Calculated properties

[DFT (r2SCAN)] V-Ni-Al compound VNiAl (#63): V/N = 12 Å3/atom
[r²SCAN+rVV10] SrYCuTe3 (Cmcm): V/N = 29 Å3/atom
[DFT (r2SCAN)] Rb2C2O4 (Pbam): V/N = 16 Å3/atom; vs expt.: volume = 16.09 Å³/atom (diffraction)
[DFT (r2SCAN)] K-Zn compound KZn11 (#141): V/N = 16 Å3/atom
[r²SCAN+rVV10] AgZnInTe3 (Cm): V/N = 32 Å3/atom
[optB86b-vdW] As2Ge3Se6 (#166): V/N = 23 Å3/atom
[DFT (r2SCAN)] GdAsTe (Pnma): V/N = 26 Å3/atom; vs expt.: volume = 25.32 Å³/atom (153 K, diffraction)
[DFT (r2SCAN)] calcium cobalt oxide (Ca3Co2O6) (#167): V/N = 11 Å3/atom